Calculated properties

| compound | symmetry | case | theory | remark | result | experimental value |
|---|---|---|---|---|---|---|
| CaSc2Pd3 | P4/mmm, tetragonal | - | SevenNet-l3i5 (machine-learned potential) | - | atomic volume 19.6 Å³ per atom | - |
| Fe2Co | Fd-3m | on the lattice of Fe2Pd | DFT (r2SCAN) | - | lowest zone-center optical phonon frequency (negative if imaginary) -42.57 cm⁻¹ | - |
| NbCo2Sn | Fm-3m | - | MS2 | - | magnetic moment per atom 0.75 Bohr magnetons per atom | saturation moment per atom = 0.13 μB (L2_1) |
| half-Heusler MgPtSn | - | - | DFT (LDA) | without LO-TO splitting | highest phonon wavenumber at q = 0 (without LO–TO splitting) 236 cm⁻¹ | - |
| BaCaHf2O6 | Imm2, orthorhombic | - | evGW0@r2SCAN | - | computed E_gap 6.13 eV | - |
| Ba3La4O9 | R3, rhombohedral | - | DFT (PBEsol) | - | lowest zone-center optical phonon frequency (negative if imaginary) 45.60 cm⁻¹; average high-frequency dielectric constant 4.342; directionally averaged long-wavelength refractive index 2.084; refractive index difference n_e − n_o -0.016 | - |
| B2 TiCo | Pm-3m | +1% biaxial strain in the (110) plane | DFT (r2SCAN) | - | atomic volume 13.5 Å³ per atom | - |
| La2GaSi2 | P4/mbm, tetragonal | constrained to the Y2GaSi2 lattice | hybrid DFT (HSE06) | - | density of states within about 0.2 eV of the Fermi energy 0.331 states/eV per atom | - |
| LaScS3 | Cmcm, orthorhombic | constrained to the LaYS3 lattice | DFT (r2SCAN) | - | mean nearest-neighbour (NN) spacing 2.701 Å; ⟨d_NN⟩ (Sc site, 6-fold coordination) 2.666 Å | - |
| CaHfO3 | R-3, rhombohedral | - | vdW-DF-cx | - | E − E(Imma) 20.28 meV atom⁻¹ | - |
| Fe2Al3 | P-3m1, trigonal | - | hybrid DFT (HSE06) | not the ground state | magnetic moment per atom 0.94 Bohr magnetons per atom | - |
| Cs3SO4Cl | P-43m, cubic | - | DFT (r2SCAN) | - | formation enthalpy -1.95 eV/atom | - |
| TiMoC2 | R3m | - | DFT (PBEsol) | - | formation enthalpy -0.58 eV/atom | - |
| Ba2ScBiO6 | R-3 | - | hybrid DFT (HSE06) | doubtful | m_e* 0.53 m_e | - |
| Na4ZnSb2 | R-3m, rhombohedral | - | DFT (PBEsol) | doubtful | static dielectric constant ε_0 10.8 | - |
| GeTiO4 | Cc | +2% biaxial strain in the (100) plane, other dimensions held | evGW0@PBEsol | - | computed E_gap 7.36 eV | - |
| Fe2Ni | Fd-3m, cubic | - | DFT (PBEsol) | without LO-TO splitting | highest phonon wavenumber at q = 0 (without LO–TO splitting) 419 cm⁻¹ | - |
| VMo2S4 | C2/m | - | DFT (PBEsol) | not the ground state | magnetic moment per atom 0.23 Bohr magnetons per atom | - |
| Be2TeS | P2/m | - | r2SCAN+D3(BJ) | - | reciprocal of the direction-averaged inverse hole effective mass 0.391 m_e; maximum zone-centre phonon frequency ω_max of the modelled cell 610.7 cm⁻¹; ΔE_mix vs. R-3m BeTe and R-3m BeS 40.72 meV atom⁻¹ | - |
| InAl4Sb2P3 | Cm, monoclinic | - | r2SCAN+SOC | - | computed E_gap 1.11 eV | - |
| YZn2Ga2 | I4/mmm, tetragonal | - | r2SCAN+SOC | - | formation enthalpy -0.48 eV/atom | - |
| SrLi2Te2 | I4/mmm, tetragonal | - | DFT (PBEsol) | - | atomic volume 25.9 Å³ per atom | - |
| InGa3P2Sb2 | P-4m2 | - | DFT (LDA) | - | lowest zone-center optical phonon frequency (negative if imaginary) 48.63 cm⁻¹ | - |
| Ruddlesden-Popper Ba2SnO4 | I4/mmm, tetragonal | [001], [100] shear strain component = +1.5% | hybrid DFT (HSE06) | without LO-TO splitting | highest phonon wavenumber at q = 0 (without LO–TO splitting) 607 cm⁻¹ | - |
| K2InF5 | P4/mmm | - | r2SCAN+D3(BJ)-ATM | - | atomic volume 19.0 Å³ per atom | - |
| tetragonal SiS2 | I-42d | - | PBE0-1/3 | - | atomic volume 22.2 Å³ per atom | volume = 21.34 Å³/atom (diffraction) |
| InAl3SbAs3 | P3m1, trigonal | biaxial ε_∥ = +1.5%, (10-10) plane | DFT (r2SCAN) | without LO-TO splitting | highest phonon wavenumber at q = 0 (without LO–TO splitting) 362 cm⁻¹ | - |
| Sb4AlN5 | R3m | - | PET-OMAD-S (machine-learned potential) | without LO-TO splitting | highest phonon wavenumber at q = 0 (without LO–TO splitting) 748 cm⁻¹ | - |
| Sr2MnZnO2S2 | Cm, monoclinic | - | DFT (r2SCAN) | - | magnetic moment per atom 0.00 Bohr magnetons per atom | - |
| NaSrAs | F-43m, cubic | - | DFT (PBEsol) | - | static dielectric constant ε_0 10.3 | - |
| Ba2ZrGeO6 | Fm-3m, cubic | constrained to the Ba2ZrSnO6 lattice | PBE0-1/3 | - | computed lowest direct bandgap 6.145 eV | - |
| Mo3Ni | Cmmm | - | DFT (LDA) | - | density of states within about 0.2 eV of the Fermi energy 0.806 states/eV per atom; mean Fermi speed 4.726 10⁵ m/s | - |